DFT results

ordered GaSb$_{0.25}$As$_{0.75}$ [P$\bar{4}$3m, no. 215]
functional: GGA-PBE
remark: doubtful
Vickers hardness (empirical model): 3.644 GPa
speed of sound (longitudinal, polycrystalline): 4.186 km s⁻¹
speed of sound (shear waves, polycrystal): 2.176 km s⁻¹
Debye temperature from elastic wave velocities: 246.4 K

zinc-blende GaP [F$\bar{4}$3m, no. 216]
functional: GGA-PBE
Vickers hardness (empirical model): 7.411 GPa
speed of sound (longitudinal, polycrystalline): 6.066 km s⁻¹
speed of sound (shear waves, polycrystal): 3.536 km s⁻¹
Debye temperature from elastic wave velocities: 421.3 K
lab value: Vickers hardness 940 kgf/mm², or 9.22 GPa (sphalerite, 50 g load, square pyramid), longitudinal speed of sound 6.32 km/s (298 K), transverse speed of sound 3.75 km/s, Debye temperature 445 K (zincblende)

ordered InSb$_{0.25}$P$_{0.75}$ [P$\bar{4}$3m, no. 215]
functional: LDA
Vickers hardness (empirical model): 4.413 GPa
speed of sound (longitudinal, polycrystalline): 4.417 km s⁻¹
speed of sound (shear waves, polycrystal): 2.365 km s⁻¹
Debye temperature from elastic wave velocities: 262.9 K

zinc-blende InSb [F-43m]
functional: r²SCAN
Vickers hardness (empirical model): 3.370 GPa
speed of sound (longitudinal, polycrystalline): 3.607 km s⁻¹
speed of sound (shear waves, polycrystal): 2.000 km s⁻¹
Debye temperature from elastic wave velocities: 202.4 K
lab value: Knoop hardness 220 kgf/mm² (25 g load, orientation-dependent), longitudinal speed of sound 3.59 km/s (293 K), transverse speed of sound 1.91 km/s (293 K), Debye temperature 200 K (zincblende, 0 K)

As$_3$B$_4$Sb [P$\bar{4}$3m, no. 215]
functional: GFN1-xTB (tight binding)
Vickers hardness (empirical model): 17.12 GPa
speed of sound (longitudinal, polycrystalline): 7.135 km s⁻¹
speed of sound (shear waves, polycrystal): 4.403 km s⁻¹
Debye temperature from elastic wave velocities: 602.4 K

zinc-blende BP [F-43m]
functional: MACE-MPA-0 (machine-learned potential)
Vickers hardness (empirical model): 14.31 GPa
speed of sound (longitudinal, polycrystalline): 9.607 km s⁻¹
speed of sound (shear waves, polycrystal): 5.632 km s⁻¹
Debye temperature from elastic wave velocities: 821.0 K
lab value: Vickers hardness 29 GPa (polycrystal, load 4 N, Vickers), Debye temperature 985 K

SC16 AlAs
functional: GFN1-xTB (tight binding)
Vickers hardness (empirical model): 5.366 GPa
speed of sound (longitudinal, polycrystalline): 5.121 km s⁻¹
speed of sound (shear waves, polycrystal): 2.854 km s⁻¹
Debye temperature from elastic wave velocities: 352.1 K
lab value: AlAs (F-43m): longitudinal speed of sound 5.7 km/s (approximate, derived from GaAs/AlAs superlattice line frequencies with elastic model, along growth axis, Raman folded acoustic phonons); AlAs (sphalerite, F-43m): Debye temperature 417 K; AlAs (zincblende, F-43m): hardness 505 kgf/mm²

zinc-blende Si$_{0.5}$Ge$_{0.5}$
functional: PET-OMAD-S (machine-learned potential)
Vickers hardness (empirical model): 7.013 GPa
speed of sound (longitudinal, polycrystalline): 5.926 km s⁻¹
speed of sound (shear waves, polycrystal): 3.432 km s⁻¹
Debye temperature from elastic wave velocities: 409.7 K

diamond (C)
functional: PET-OMAD-S (machine-learned potential)
Vickers hardness (empirical model): 71.06 GPa
speed of sound (longitudinal, polycrystalline): 17.20 km s⁻¹
speed of sound (shear waves, polycrystal): 11.51 km s⁻¹
Debye temperature from elastic wave velocities: 2107 K
lab value: Vickers hardness 7000 kgf/mm² (diamond), longitudinal speed of sound 18000 m/s (diamond, average value), transverse speed of sound 12.8 km/s (diamond), Debye temperature 2240 K (diamond, 0 K)

cubic AlP
functional: MACE-MPA-0 (machine-learned potential)
Vickers hardness (empirical model): 6.701 GPa
speed of sound (longitudinal, polycrystalline): 8.163 km s⁻¹
speed of sound (shear waves, polycrystal): 4.367 km s⁻¹
Debye temperature from elastic wave velocities: 529.1 K
lab value: Vickers hardness 9.4 GPa (zincblende), Debye temperature 687 K (300 K)

diamond cubic Sn
functional: r²SCAN
Vickers hardness (empirical model): 3.821 GPa
speed of sound (longitudinal, polycrystalline): 3.723 km s⁻¹
speed of sound (shear waves, polycrystal): 2.131 km s⁻¹
Debye temperature from elastic wave velocities: 214.7 K
lab value: Debye temperature 210 K (gray); Sn (I41/amd): Vickers hardness 5 kgf/mm², transverse speed of sound 1.67 km/s (298 K); Sn (phase not stated): longitudinal speed of sound 3.32 km/s (plate (bulk) velocity)

ordered InSb$_{0.25}$As$_{0.75}$ [P$\bar{4}$3m, no. 215]
functional: r²SCAN
Vickers hardness (empirical model): 3.889 GPa
speed of sound (longitudinal, polycrystalline): 3.965 km s⁻¹
speed of sound (shear waves, polycrystal): 2.155 km s⁻¹
Debye temperature from elastic wave velocities: 229.9 K